L12 YTl$_{3}$(111) by DFT-r2SCAN -> surface energy per unit area 0.55 J m⁻²
perovskite PrVO$_{3}$ by r2SCAN+rVV10 (remark: 4f moments left out) -> total magnetic moment per atom 0.00 Bohr magnetons per atom
MgHg$_{3}$S$_{4}$ (space group I-42m, tetragonal) by DFT-r2SCAN -> density ρ 6.25 g/cm3, energy relative to competing phases 38 meV per atom, E$_{coh}$ 2.41 eV/atom
Ag6ZnGa (space group P4/mmm), (112) surface by RPBE (remark: on (112), next to Ag and Ga, at a higher saddle than the lowest, with the bond at 1.77 Å) -> O$_{2}$ dissociation TS energy (RPBE) -0.249 eV
LiCuAl$_{2}$Te$_{4}$ (space group I-4, tetragonal) by r2SCAN+rVV10 -> total magnetic moment per atom 0.00 Bohr magnetons per atom
Ni$_{5}$B$_{2}$ (space group C2/c, monoclinic), O$_{\mathrm{i}}$ by DFT-r2SCAN -> binding energy of a single interstitial O atom -0.39 eV, volume change on inserting one O atom 7.7 Å^3, Δμ$_{tot}$ of the cell upon incorporation of a single O atom 0.00 μB
Er$_{3}$Ag$_{4}$Sn$_{4}$(121) (space group Immm, orthorhombic) by DFT-r2SCAN -> adsorption energy of intact NH$_{3}$ (r²SCAN) -1.35 eV
Mg$_{3}$Nb$_{6}$O$_{11}$(0001) (space group P-3m1, trigonal) by DFT-r2SCAN -> surface energy per unit area 1.62 J m⁻²
TaNb$_{4}$C$_{5}$ (space group Immm, orthorhombic), V$_{\mathrm{C}}^{0}$, in the carbon-rich limit by DFT-r2SCAN -> formation enthalpy 0.10 eV
BaCaAlO$_{3}$Cl (space group P4/nmm, tetragonal) by DFT-r2SCAN -> total magnetic moment per atom 0.00 Bohr magnetons per atom
hexagonal Sb$_{2}$Te (space group P-3m1, trigonal) by r2SCAN+rVV10 -> formation energy per atom -0.07 eV/atom
anatase TiO2 (space group I41/amd) by r2SCAN+U -> theoretical minimum direct band gap 3.04 eV; vs experiment: smallest direct gap 3.98 eV (anatase, experiment quoted from earlier work)
Sn$_{2}$Sb$_{2}$Te$_{5}$ (space group P-3m1, trigonal) by r2SCAN+rVV10 -> atomic volume 32.3 Å3/atom
Gd2MgCo2 (space group Cmmm) by DFT-r2SCAN -> G 28 GPa, Young's modulus of elasticity 72 GPa
Hg$_{3}$In$_{2}$Te$_{6}$ (space group C2, monoclinic) by r2SCAN+rVV10 -> formation energy per atom -0.30 eV/atom
LaPdSn$_{2}$(111) (space group Cmcm, orthorhombic) by DFT-r2SCAN -> surface energy per unit area 0.88 J m⁻²